formula & symmetry & system & method & theoretical band gap [eV] & observed \\
\hline
InGaS₃ (010) & #9 & slab thickness = 6.7 Å & HSE06@PBE & 2.67 & bulk InGaS3 (P61): band gap = 2.73 eV (imaging spectroscopic ellipsometry) \\